Calculated properties

1. GaAlNAs (P3m1): PBEsol density of states N(E) averaged over approximately EF ± 0.2 eV 0.146 states/eV per atom, mean Fermi velocity ⟨vF⟩ 4.144 10⁵ m/s
2. NaCu4SO3 (P3m1): PBEsol volume 12.2 Å³/atom
3. germanium carbide (GeC), free-standing 2D crystal: PBE unit-cell parameter a 3.255 Å, distance between the outermost atomic planes 0.000 Å
4. ω-titanium, neutral O in an interstitial position, cell size N_atoms = 36: PBEsol greatest distance moved by any host atom 0.121 Å
5. ordered Ge0.25Si0.75 (P3m1), (11-20) facet, d_slab = 5.8 Å, hydrogen termination: PBE ionization energy 5.08 eV
6. L10 NiCu (P4/mmm), (110) facet, slab thickness = 5.2 Å: PBE workfunction 4.93 eV
7. MoIr3 (Pm-3m), (111) facet, slab thickness = 8.9 Å: PBE (remark: doubtful: it includes the strain energy of another functional's geometry) E_surf 2.35 J m-2
8. LiMg2Sn (Cm), (010) surface, 8.3 Å film: PBE workfunction 3.58 eV
9. HfZrO4 (Pmn21), Sc substituting for Zr, 1 in 4: PBEsol ΔE_sub 2.44 eV
10. Cs2AgGaCl6 (P-3m1): PBE Voigt–Reuss–Hill shear modulus 4.07 GPa, Hill-averaged Young's modulus 10.71 GPa, elastic stiffness coefficient c11 19.88 GPa, elastic stiffness coefficient c12 6.70 GPa, elastic stiffness coefficient c13 1.13 GPa
11. CoNiSi4 (P4/mmm), at a (001) biaxial strain of -2%: PW91 density of states N(E) averaged over approximately EF ± 0.4 eV 0.185 states/eV per atom
12. WTiC2 (R-3m), (11-20) facet, slab thickness = 9.1 Å: r2SCAN (remark: doubtful: it includes the strain energy of another functional's geometry) E_surf 3.13 J m-2
13. MnS2 (Fd-3m): PBEsol unit-cell parameter a 9.360 Å, crystallographic density Dx 3.857 g/cm3, average nearest-neighbor distance 2.304 Å, shortest interatomic contact 2.304 Å [experiment: MnS2 (cubic, Pa-3): density 3.463 g/cm³]
14. MgSn2O5 (Cmcm), (001) facet, slab thickness = 15.3 Å: HSE06@PBE theoretical Eg^dir 2.759 eV
15. zinc-blende AlP (F-43m), (110) surface, 9.7 Å film: HSE06 theoretical Eg^dir 2.020 eV [experiment: bulk AlP (zincblende, F-43m): smallest direct gap 3.63 eV (at zone centre, extrapolated to 0 K)]
16. Al2CS (R3m), As-for-S substitution, doped with 25% arsenic: PBEsol theoretical largest energy gap near the Fermi level 0.854 eV, theoretical E_LUMO − E_HOMO 0.000 eV
17. BiAsF10 (P4/m): PBE0 (remark: doubtful: it includes the strain energy of another functional's geometry) mixing energy relative to BiF5 and AsF5 in the I4/m structure 36.84 meV atom⁻¹
18. PdRu3 (Pm-3m): r2SCAN+rVV10 density of states N(E) averaged over approximately EF ± 0.2 eV 1.115 states/eV per atom, mean Fermi velocity ⟨vF⟩ 5.377 10⁵ m/s
19. vacancy-ordered double perovskite cesium hexabromoplatinate(IV), (110) facet, slab thickness = 11.7 Å: PBE E_surf 0.09 J m-2
20. HgPb2Sn (Cm), (010) facet, slab thickness = 5.1 Å: r2SCAN density of states at the Fermi level 0.401 states/eV per atom
21. chalcopyrite silver gallium diselenide (I-42d), (110) facet, slab thickness = 8.4 Å: PBE0@PBE theoretical Eg^dir 3.092 eV [experiment: bulk AgGaSe2 (I-42d): band gap 1.7 eV (optical absorption edge)]
22. Cu3Al5 (Pmm2), neutral Al vacancy defect (site 2 of 4), cell size N_atoms = 32: PBE density of states N(E) averaged over approximately EF ± 0.4 eV 0.338 states/eV per atom
23. LiAuSn2 (P-3m1), (10-10) surface, 7.5 Å film: rev-vdW-DF2 workfunction 3.65 eV
24. ordered Sn0.125Ge0.875 (P3m1), Bi-for-Sn substitution, substituted fraction x = 1/4: PBEsol unit-cell parameter a 4.103 Å, c-axis lattice parameter 13.51 Å, mean distance between the dopant and its 4 nearest neighbours 2.716 Å, ΔV/V (per-atom volumes) 1.020 %